MgPdZn (Cmcm); DFT-r2SCAN; V/N: 16.5 A^3/atom
CuZn8Ta15N32 (C2); DFT-r2SCAN; V/N: 11.8 A^3/atom
zinc-blende GaP (F-43m); DFT-r2SCAN; V/N: 20.2 A^3/atom [measured: volume = 20.24 Å³/atom (diffraction)]
InS (I4/mmm); r2SCAN+rVV10; V/N: 22.0 A^3/atom [measured: InS (Pnnm): volume = 23.29 Å³/atom (diffraction)]